{"formula": "KCu3Se2", "sg": "P-3m1", "case": "lattice fixed to that of RbCu3Se2", "xc": "evGW@r²SCAN", "theoretical Eg^dir [eV]": 2.376}
{"formula": "PbRuTeO6", "sg": "P312", "case": "+2% biaxial strain in the (0001) plane, other dimensions held", "xc": "HSE06", "mean nearest-neighbour distance [Å]": 2.030, "d_min(Te–first shell) [Å]": 1.949, "distance from tellurium to the furthest atom in its first coordination sphere [Å]": 1.949}
{"formula": "SrPd2Pt2Ag", "sg": "Imm2", "xc": "HISS", "density of electronic states g(E) within roughly 0.4 eV on either side of the Fermi level [states/eV per atom]": 0.391, "arithmetic mean of the Voigt and Reuss shear moduli [GPa]": 42.54, "E_VRH [GPa]": 114.3, "largest normal-mode wavenumber at the simulation cell's Brillouin-zone center [cm-1]": 244.1, "excess enthalpy over a mechanical mixture of F-43m SrPd4Ag and F-43m SrPt4Ag [meV atom⁻¹]": 7.581, "Poisson's ratio (Hill)": 0.343}
{"formula": "CoGa", "sg": "P2_13", "xc": "r²SCAN+rVV10", "atomic volume [Å³/atom]": 12, "experimental value": "CoGa (Pm-3m): volume 11.98 Å³/atom (diffraction)"}
{"formula": "MgTi3N", "sg": "Pm-3m", "xc": "r²SCAN", "ΔEf [eV atom⁻¹]": -0.8}
{"formula": "V3WSi2", "sg": "Fmm2", "xc": "PBEsol", "incompressibility [GPa]": 224}
{"formula": "InGa2Al2N5", "sg": "Cm", "xc": "evGW@r²SCAN", "theoretical band gap Eg [eV]": 3.1}
{"formula": "Na2CdSnTe4", "sg": "I-4", "xc": "PBEsol", "atomic volume [Å³/atom]": 37}